DFT results

compound	space group	system	method	remark	result	experiment
Mg5Rh6Sn	Cmmm	(010) surface, 6.6 Å film	vdW-DF-cx	-	work function 4.45 eV	-
C<sub>7</sub>Hf<sub>6</sub>Ti	R-3m	neutral C self-interstitial, 42-atom cell	PBEsol	doubtful: it relaxed to a cell whose proportions differ from the given one's by over 8%	density of states within about 0.4 eV of the Fermi level 0.176 states/eV per atom	-
BiMg<sub>14</sub>Mn	P-6m2	neutral Mn self-interstitial, 32-atom cell, from the pure elements	PBEsol	doubtful: this method may have relaxed the cell to another structure than the given one	formation energy 1.76 eV	-
Cd<sub>2</sub>GeSe<sub>4</sub>	I-42m	-	r2SCAN	-	calculated widest gap near the Fermi level 1.784 eV; calculated gap between filled and empty levels 1.784 eV	-
ordered In<sub>0.4</sub>Ga<sub>0.6</sub>As<sub>0.4</sub>Sb<sub>0.6</sub>	Imm2	-	HSE06	-	calculated smallest direct gap 0.311 eV; hole mass (harmonic mean over directions) 0.059 m_e	-
theta-Al<sub>2</sub>O<sub>3</sub>	C2/m	-	r2SCAN	-	formation energy -3.35 eV per atom	Al2O3 (α, R-3c): formation enthalpy -399 kcal/mol (298 K)
Al<sub>2</sub>Au<sub>5</sub>Zn<sub>2</sub>	C2/m	(001) surface, 10.4 Å film	r2SCAN	-	work function 4.51 eV	-
O<sub>8</sub>SrV<sub>3</sub>	C2/m	(110) surface, 14.0 Å film	LDA	-	net magnetic moment 0.08 μB per atom	-
cubic BaF2	Fm-3m	(110) surface, 4.3 Å film	r2SCAN	-	calculated smallest direct gap 6.689 eV	bulk BaF2 (Fm-3m): smallest direct gap 11.0 eV (far-UV reflectance)
Bi<sub>5</sub>HfLa<sub>3</sub>	P6<sub>3</sub>/mcm	-	HSE06	-	density of states within about 0.4 eV of the Fermi level 0.284 states/eV per atom	-
B<sub>2</sub>GeMn<sub>5</sub>	Fmmm	B-site S, 1 in 8	PET-OMat-S (machine-learned potential)	-	substitution energy 1.25 eV	-
IrAu2Zn5	C2/m	neutral Au vacancy, 32-atom cell	r2SCAN	-	mean outward shift of the defect site's first shell of neighbours -0.068 Å; largest shift of a host atom 0.099 Å	-
Ca<sub>2</sub>Ga<sub>3</sub>SiZn<sub>4</sub>	P-4m2	Zn-site Al (site 3 of 3), 1 in 12	PBEsol	-	density of states within about 0.4 eV of the Fermi level 0.299 states/eV per atom	-
CoPdRh<sub>2</sub>Sc<sub>4</sub>	R-3m	neutral antisite Co on the Pd sublattice, 32-atom cell	PBEsol	-	density of states within about 0.4 eV of the Fermi level 0.562 states/eV per atom; spin polarisation near the Fermi level 3.56 %; largest spin moment on one atom 0.502 μB	-
HfSi<sub>2</sub>	P6<sub>2</sub>22	(0001) surface, 11.3 Å film	HSE06	doubtful: it includes the strain energy of another functional's geometry	surface energy 1.94 J/m²	-
In<sub>2</sub>N<sub>4</sub>ScY	P2<sub>1</sub>/m	-	LDA	-	calculated band gap 1.13 eV	-